DFT results

compound, symmetry, system, method, remark, result, measured
Ti₅Bi, P2₁/m, H interstitial defect, r2SCAN+rVV10, -, Eb of one added H atom 0.82 eV; relaxation volume Ω_rel of an interstitial hydrogen atom 1.8 Å3; total magnetic moment of the cell with one extra H atom relative to the pristine cell -5.46 μB, -
V3S4, C2/m, -, r2SCAN+rVV10, -, cell volume per atom 16.4 Å3/atom, volume 15.62 Å³/atom (diffraction)
Zr2Si, I4/mcm, (101) surface, "the study of a molecule's splitting in DFT (r2SCAN, on a path from the gas that only a learned potential relaxed)", on (101), DFT-r2SCAN reaction barrier for H₂ dissociation starting from the free molecule and clean surface 0 eV, -
Cu2MgSnTe4, I-42m, -, r2SCAN+rVV10, -, cell volume per atom 29.6 Å3/atom, -
high-temperature BaSiO₃, -, Ni interstitial defect, r²SCAN, -, Eb of one added Ni atom -3.02 eV; relaxation volume Ω_rel of an interstitial nickel atom 18.7 Å3; total magnetic moment of the cell with one extra Ni atom relative to the pristine cell 0.00 μB, -
ReBe₁₆Sn₁₅As₃₂, P4̄, -, r2SCANh, the magnetic order is undecided, magnetization M 0.02 Bohr magnetons per atom, -
TaCo₂B₂, C2/m, (001)-oriented surface, r²SCAN, -, E_surf 2.94 J/m^2, -
Bi₃InS₆, P2₁/m, -, rev-vdW-DF2, -, cell volume per atom 24.5 Å3/atom, -
ZnAl, R-3m, -, r²SCAN, -, shear elastic modulus 29 GPa; E 78 GPa, -
PbZrO₃, I4/m, (110)-oriented surface, r²SCAN, -, E_surf 0.31 J/m^2, -
InSn₆Te₈, R3̄, (0001)-oriented surface, r2SCAN+rVV10, -, E_surf 0.20 J/m^2, -
Bi₂ZnO₄, C2/m, -, r2SCAN+rVV10, -, cell volume per atom 14.7 Å3/atom, -
Sc5Rh2Ga4, Pbam, -, r²SCAN, -, cell volume per atom 18.1 Å3/atom, -
ZrTaN, P4/nmm, (001) surface, r²SCAN, "on (001), next to Zr", dissociation barrier of adsorbed CO₂ (r2SCAN) 1.47 eV; DFT-r2SCAN reaction barrier for CO₂ dissociation starting from the free molecule and clean surface 0.305 eV; r2SCAN transition-state energy for CO₂ dissociation 0.30 eV, -
Cd₂ZnTe₃, Cc, -, r²SCAN, -, electronic contribution to the dielectric constant from r2SCAN 7.65, -
PtCr7N16, Amm2, -, HSE, -, computed electronic band gap 0.00 eV, -
CaPbI4, C2/m, -, HSE06+D3, -, formation energy per atom -1.25 eV/atom, -
Sr₂Ag₂Al, Fdd2, -, revTPSS, -, formation energy per atom -0.21 eV/atom, -
BiInS3, P21/m, -, r2SCAN+rVV10, -, ρ 5.62 g/cm^3; energy above the lowest-energy combination of other phases 29 meV/atom; cohesive energy per atom 3.46 eV/atom, -
LiZrCu₄, F4̄3m, -, r²SCAN, −0.90 eV on another face, r²SCAN adsorption energy of H -0.69 eV, -
Cu₂SnTe₂S, Cmc2₁, -, HSE06+D3, -, cell volume per atom 24.5 Å3/atom, -
LiGeSbSe3, P1, -, r2SCAN+rVV10, -, ρ 5.20 g/cm^3; energy above the lowest-energy combination of other phases 29 meV/atom; cohesive energy per atom 3.30 eV/atom, -
Bi₂Fe₄O₉, Pbam, -, r2SCAN+U, -, computed minimum direct band gap 2.61 eV, "Bi2Fe4O9 (Pbam): smallest direct gap 2.8 eV (film, optical)"
Ca₃PdPt₈, R3m, -, r2SCAN+rVV10, -, formation energy per atom -0.78 eV/atom, -